Measurements on Cu2HgSnSe4 (I-42m) find a volume of 24.25 Å³/atom (diffraction). With DFT-PBEsol, we obtain for Cu2HgSnSe4 (space group #42) a volume of 24.2 A^3/atom.
With PET-MAD-S 1.6 (machine-learned potential), we obtain for Ge2MgSSe2 (space group #164) a volume of 21.2 A^3/atom.
With N12, we obtain for NiCuAl2 (space group #67) a volume of 12.4 A^3/atom.
With DFT-PBEsol, we obtain for Pb6SnS3Se4 (space group #8) a volume of 26.9 A^3/atom.
With DFT-PBEsol, we obtain for VFeRhPt (space group #47) (at p = 12 GPa) (remark: doubtful) a volume of 12.5 A^3/atom.
Calculations on Ba2MgSeO6 (space group Fm-3m) with DFT (LDA) yield a volume of 12.2 A^3/atom.
Calculations on BaWSe3 (space group #221) with PET-OMat-S (machine-learned potential) yield a volume of 25.9 A^3/atom.
Calculations on Pb2CuInO3S (space group #129) with SG4 yield a volume of 16.0 A^3/atom.
Calculations on In3Al2Sb3As2 (space group Cm) with DFT-r2SCAN yield a volume of 29.8 A^3/atom.
Calculations on PrNiSi (space group #109) with DFT-HSE06 yield a volume of 19.5 A^3/atom.
Calculations on Ga4AlBAs6 (space group #156) with DFT-r2SCAN yield a volume of 21.3 A^3/atom.
With PBE+U, we obtain for Sr3CoNbO7 (space group Aea2) a volume of 13.9 A^3/atom.
With HSE06+D3, we obtain for α-carbon monoxide (space group #198) (under uniaxial strain of -3.6% in the [001] direction) (remark: doubtful: two programs disagree under rev-vdW-DF2) a volume of 22.0 A^3/atom.
With DFT-PBEsol, we obtain for B5P2As2Sb (space group R3m) a volume of 13.6 A^3/atom.
With SevenNet-l3i5 (machine-learned potential), we obtain for Ce2CuRuSi2 (space group #115) (-0.75% biaxial strain parallel to (001)) a volume of 19.1 A^3/atom.
With DFT-PBEsol, we obtain for Ti2Nb2IrCu (space group #123) a volume of 15.5 A^3/atom.
When C32H26N2O4 (P-1) is measured, the volume is 8.84 Å³/atom (150 K, diffraction). With vdW-DF3-opt2, we obtain for C32H26N2O4 (space group #2) (remark: doubtful: the cell isn't fully relaxed) a volume of 8.5 A^3/atom.
With PET-OMat-S (machine-learned potential), we obtain for GdCoAl5 (space group #123) a volume of 17.5 A^3/atom.
Calculations on Re3Pb (space group #99) with DFT-PBEsol yield a volume of 17.5 A^3/atom.
With DFT-PBEsol, we obtain for RbCuWO4 (space group #82) (-3% biaxial strain parallel to (001)) a volume of 18.0 A^3/atom.
Calculations on gallium(II) bromide (GaBr2) (space group #12) with rev-vdW-DF2 yield a volume of 32.2 A^3/atom.
With DFT-r2SCAN, we obtain for Y4PdAu2Zn (space group #166) a volume of 22.5 A^3/atom.
With GFN1-xTB (tight binding), we obtain for Ti2HfVN4 (space group #160) (+3% biaxial strain parallel to (0001)) (remark: doubtful: it relaxed to a cell whose proportions differ from the given one's by over 8%) a volume of 9.3 A^3/atom.
With EAM (force field), we obtain for Au6Al (space group #148) (at p = 10 GPa) a volume of 16.2 A^3/atom.
With DFT-r2SCAN, we obtain for La2P (space group #139) (-2.25% biaxial strain parallel to (001)) a volume of 26.5 A^3/atom.
With PET-OMat-S (machine-learned potential), we obtain for NbTaV2C4 (space group #12) a volume of 10.2 A^3/atom.
With HSE06+D3, we obtain for neon (Ne) (space group #229) (at p = 1.5 GPa) (remark: doubtful: two programs disagree under rVV10) a volume of 15.7 A^3/atom.
Calculations on B2Al2NP3 (space group #156) with DFT-r2SCAN yield a volume of 13.5 A^3/atom.
Calculations on PbHgS2 (space group #166) (at p = 1.5 GPa) with DFT-r2SCAN yield a volume of 23.2 A^3/atom.
With MACE-MPA-0 (machine-learned potential), we obtain for GdSb2O4Cl (space group P4/mmm) a volume of 16.1 A^3/atom.
Calculations on Mo2TiSe6 (space group C2/m) with r2SCAN+rVV10 yield a volume of 21.6 A^3/atom.
Calculations on Zr4Cu3Ni5Sn4 (space group #215) with PET-OMat-S (machine-learned potential) yield a volume of 16.0 A^3/atom.